First-principles data

We ran DFT (LDA) on InScO3 (space group R3c) and found that its wavenumber of the lowest-lying optical phonon at the Brillouin zone centre (negative if imaginary) is 144.5 1/cm. We ran DFT-PBE on RuFeNiAl (space group F-43m) (+1.6% uniaxial deformation along [111]) and found that its electronic density of states near the Fermi level (within about 0.2 eV) is 0.806 states/eV per atom, its mean magnitude of the group velocity on the Fermi surface is 2.360 10⁵ m/s, its spin polarisation in the vicinity of the Fermi level is -63.78 %, its largest local spin magnetic moment μ_spin is 2.930 μB, its E(ε) − E(0) is 2.761 meV atom⁻¹ and its uniaxial stress (tension positive) is 4.435 GPa. We ran HSE06@PBE on Ta2O5 (space group I4/mmm) and found that its theoretical direct gap E_g,dir is 3.476 eV. When Ta2O5 (Amm2) is measured, the band gap is 4.0 eV (powder, diffuse reflectance). We ran PBE+D3(BJ) on aurivilliusite (Hg2OI) (+0.8% uniaxial deformation along [100]) and found that its E(ε) − E(0) is 0.279 meV atom⁻¹ and its uniaxial stress (tension positive) is 0.430 GPa. When a two-dimensional (2D) nanosheet of WTe2 (uniaxial strain of +1% in the sheet plane, transverse to the shortest primitive vector) is calculated with DFT-PBE, the electronic density of states near the Fermi level (within about 0.2 eV) is 0.178 states/eV per atom. We ran LDA (VWN) on AlAs and found that its theoretical energy gap is 1.37 eV. In experiments on AlAs (F-43m), the band gap is 2.17 eV (298 K). When B2 NiMn (at 16 GPa) is calculated with DFT-PBE, the average volume per atom is 11.4 Å³/atom. In the lab, NiMn (Pm-3m) at ambient pressure shows a volume of 13.23 Å³/atom (diffraction). When a two-dimensional (2D) nanosheet of WSSe is calculated with DFT-PBE, the theoretical direct gap E_g,dir is 1.878 eV.